| formula | space group | system | functional | volume [Å³/atom] | experiment |
|---|---|---|---|---|---|
| monoclinic C5H10N2Te2 | C2/c, monoclinic | - | HSE06+D3 | 11.0 | - |
| Zr4TaN4 | I4/m | +2% biaxial strain in the (001) plane | GGA-PBEsol | 13.1 | - |
| trigonal GaTlSSe | P3m1, trigonal | - | HSE06+D3 | 26.2 | - |
| ScNbN2 | P63/mmc | - | PET-OMAD-S (machine-learned potential) | 10.6 | - |
| monoclinic C10H10Cl4N2Pt | C2/m, monoclinic | under an applied pressure of 3 GPa | HSE06+D3(BJ) | 10.2 | C10H10Cl4N2Pt (C2/m) at ambient pressure: volume 11.74 Å³/atom (173 K, diffraction) |
| anatase TiO2 | I41/amd | -2% biaxial strain in the (001) plane | WC | 11.3 | unstrained TiO2 (I41/amd): volume 12.01 Å³/atom (diffraction) |
| rhombohedral Sc4PdCu2Ga intermetallic | R-3m, rhombohedral | (11-20) in-plane biaxial strain of -1% | PET-OMAD-S (machine-learned potential) | 17.0 | - |
| rhombohedral RbRuO3 (rubidium ruthenium oxide) | R-3m, rhombohedral | - | GGA-PBEsol | 15.0 | - |